Within HSE06+D3, AgAlTe2 [I-42d] is found to have a calculated minimum direct band gap of 2.31 eV, a calculated band gap with SOC of 2.11 eV, a ρ of 5.54 g/cc and an energy above the convex hull of competing phases of -28 meV/atom. In experiments on it, the band gap is 2.27 eV (300 K, room-temperature measurement quoted from Tell et al.) and the band gap is 2.2 eV (chalcopyrite).
Within r2SCAN, AlCdLa [C2/m] is found to have a mean atomic volume of 25.8 Å³/atom.